Simulation summary

## Al₄As₃Ga₂P₃ (space group Pm), neutral Va_Al center (site 2 of 4), 24-atom cell, chemical potentials of the pure elements
LDA results
formation energy: 4.03 eV

## Y₂MnNiO₆ (space group C2/m, No. 12), neutral manganese on the yttrium site, 40-atom simulation cell, with respect to the elemental phases
GAM results
remark: doubtful: it includes the strain energy of another functional's geometry
formation energy: 4.91 eV

## BCoNSc(100) (space group P4/nmm), t_film = 8.2 Å
r2SCAN results
vacuum work function: 3.98 eV

## silver chromium manganese selenide (AgCr₄MnSe₈) (space group I-4m2), Sb_Se center (next to 3 Cr and 1 Mn), 1/16 substitution
r2SCAN results
substitution energy: 2.01 eV

## YRh₂Zn₃ intermetallic (space group P6/mmm), Al_Zn center, 1/18 substitution
LDA results
density of electronic states g(E) within roughly 0.4 eV on either side of the Fermi level: 0.642 states/eV per atom

## ordered Ga₀.₇₅Al₀.₂₅P₀.₇₅As₀.₂₅ (space group Pmm2), neutral Va_Ga center (site 3 of 3), 32-atom cell, chemical potentials of the pure elements
HSE06 results
remark: doubtful: it includes the strain energy of another functional's geometry
formation energy: 4.69 eV

## lanthanum tungsten carbide (LaW₈C₉) (space group Cc), middle dopant pair
r2SCAN results
density of electronic states g(E) within roughly 0.4 eV on either side of the Fermi level: 0.359 states/eV per atom
pair binding energy (negative = bound): -0.938 eV

## magnesium rhodium germanide (MgRh₄Ge₆) (space group I-42m), (001) surface, t_film = 9.0 Å
HSE06 results
theoretical band gap: 0.00 eV

## ordered Si₀.₅Ge₀.₂₅Sn₀.₂₅ (space group Fmm2), B_Si center, 1/16 substitution
MS1 results
remark: doubtful: it includes the strain energy of another functional's geometry
substitution energy: 0.92 eV

## cobalt chromium phosphide (CoCrP₂) (space group P2₁/m)
r2SCAN+rVV10 results
density of electronic states g(E) within roughly 0.4 eV on either side of the Fermi level: 0.602 states/eV per atom

## ordered AgInSe₀.₅Te₁.₅ (space group C2)
PBEsol results
bulk modulus: 46 GPa

## ordered ZnS₀.₂₅Se₀.₇₅(11-20) (space group P3m1), t_film = 9.8 Å
HSE06 results
IP: 6.46 eV

## InSn3 (space group I4/mmm), (100) surface, 7.0 Å film
HSE06 results
remark: doubtful: it includes the strain energy of another functional's geometry
surface formation energy: 0.38 J m-2

## YVO4 (space group I41/amd)
PBE0-1/3 results
theoretical largest E_g near the Fermi energy: 5.990 eV
theoretical energy gap between occupied and unoccupied states: 5.990 eV
observed: band gap = 3.8 eV (zircon, single crystal, optical absorption and reflectance)

## iron silicide (Fe₅Si₃) (space group I4/mcm), Ga_Si center (next to 8 Fe and 2 Si), 1/12 substitution
PBEsol+DMFT results
largest local d moment surviving at long times in the paramagnet: 0.974 μ_B
max. instantaneous d moment: 1.931 μ_B

## Sc2PAs (space group R-3m)
r2SCAN results
a-axis length: 3.813 Å
lattice parameter c: 18.71 Å
volumetric mass density: 4.139 g/cm^3
mean distance to the closest neighbouring atom: 2.685 Å
minimum atomic pair distance r_min: 2.671 Å

## zirconium niobium sulfide (Zr₃NbS₈) (space group R-3m), neutral Sᵢ center, 24-atom cell, chemical potentials of the pure elements
MS-B86bl results
remark: doubtful: it includes the strain energy of another functional's geometry
formation energy: 1.35 eV

## iron rhodium cobalt nitride (FeRhCo₂N) (space group P2/m), O_N center, 1/6 substitution
PBEsol results
substitution energy: -0.76 eV

## A15 GeV₃ (space group Pm-3n), Mn_Ge center, 1/8 substitution
r2SCAN results
density of electronic states g(E) within roughly 0.4 eV on either side of the Fermi level: 1.092 states/eV per atom

## Sc7NiCl12 (space group R-3)
r2SCANh results
remark: doubtful
theoretical largest E_g near the Fermi energy: 0.950 eV
theoretical energy gap between occupied and unoccupied states: 0.950 eV

## Pt₄Pd₃ intermetallic (space group Immm), (010) surface, t_film = 5.9 Å
PBEsol results
vacuum work function: 5.57 eV

## magnesium cadmium zinc sulfide (MgCd₃Zn₂S₆) (space group P31m)
PBEsol results
bulk modulus: 65 GPa

## gallium tin telluride (Ga₂SnTe) (space group I-42d), Cd_Ga center, Cd doping level: 25%
HSE06 results
theoretical energy gap between occupied and unoccupied states: 0.000 eV

## lanthanum bismuth sulfide (La₃Bi₂S) (space group P-3m1), (11-20) surface, t_film = 6.7 Å
HSE06 results
remark: doubtful: it includes the strain energy of another functional's geometry
surface formation energy: 0.89 J m-2

## ordered Ta₀.₅Nb₀.₅NiSi₂ (space group P4mm)
r2SCAN results
density of electronic states g(E) within roughly 0.4 eV on either side of the Fermi level: 0.433 states/eV per atom
spin polarization near E_F: -20.26 %
highest spin magnetic moment among all atomic sites: 0.394 μ_B

## Ag₃ZnAl₆ intermetallic (space group P-3m1), neutral Al_Ag center (site 2 of 2), calculated in a cell of 40 atoms
SCAN+rVV10 results
density of electronic states g(E) within roughly 0.4 eV on either side of the Fermi level: 0.318 states/eV per atom

## Mg2La (space group P63/mmc), neutral La-on-Mg antisite (site 2 of 2), 36-atom cell, La-rich
rSCAN results
remark: doubtful: it includes the strain energy of another functional's geometry
formation energy: 0.31 eV

## nickel tin selenide (Ni₆SnSe₂) (space group I4mm), (100) surface, t_film = 5.5 Å
r2SCAN results
surface formation energy: 1.28 J m-2

## S₆Se₂VW₃ (space group Imm2), neutral S_Se center, calculated in a cell of 24 atoms
r2SCAN results
density of electronic states g(E) within roughly 0.4 eV on either side of the Fermi level: 0.284 states/eV per atom

## ZrPd2Si2 (space group I4/mmm)
r2SCAN results
density of electronic states g(E) within roughly 0.4 eV on either side of the Fermi level: 0.480 states/eV per atom

## tantalum vanadium boride (TaVB₄) (space group P6/mmm), (11-20) surface, t_film = 4.6 Å
r2SCAN+D3(BJ)-ATM+SOC results
density of electronic states g(E) within roughly 0.2 eV on either side of the Fermi level: 0.394 states/eV per atom

## Pt5Ni3 (space group P4/mmm), Zn substituting for Ni (site 1 of 2), 16.7% Zn
LDA results
density of electronic states g(E) within roughly 0.4 eV on either side of the Fermi level: 1.409 states/eV per atom
spin polarization near E_F: -16.49 %
highest spin magnetic moment among all atomic sites: 0.561 μ_B